Simulation summary

## Ta3TiCu2O11 (space group Cc)
r2SCAN+U results
bulk modulus K: 176 GPa

## Pt7Ga (space group Fm-3m)
DFT-r2SCAN results
bulk modulus K: 255 GPa

## MgSiTe5 (space group I-4)
r2SCAN+rVV10 results
bulk modulus K: 23 GPa

## Bi2Pd (space group Fm-3m)
DFT-PBEsol results
bulk modulus K: 87 GPa

## AlNiO2 (space group P21/m)
r2SCAN+U results
bulk modulus K: 177 GPa

## PdBaP2O7 (space group C2/m)
r2SCAN+rVV10 results
bulk modulus K: 59 GPa

## Nb3TaNi4Sb4O24 (space group P1)
r2SCAN+U results
bulk modulus K: 165 GPa

## Zn2Ge5N8 (space group Cmc21)
DFT-r2SCAN results
bulk modulus K: 168 GPa

## Au5Sc6 (space group Immm)
DFT-r2SCAN results
bulk modulus K: 98 GPa

## Bi3Ga3InAs (space group R3m)
DFT-r2SCAN results
bulk modulus K: 45 GPa

## Cu5Li2S5 (space group C2)
DFT-PBEsol results
bulk modulus K: 86 GPa

## MoO3 (space group I23)
DFT-r2SCAN results
bulk modulus K: 41 GPa

## InCdCuCs2S4 (space group Cc)
DFT-r2SCAN results
bulk modulus K: 28 GPa

## Ni2SrP2 (space group I4/mmm)
DFT-r2SCAN results
bulk modulus K: 81 GPa

## NiP2 (space group Pnnm)
DFT-r2SCAN results
bulk modulus K: 153 GPa

## NaMgF3 (space group Pnma)
DFT-r2SCAN results
bulk modulus K: 78 GPa
observed: bulk modulus = 81 GPa (orthorhombic perovskite, powder, XRD equation of state)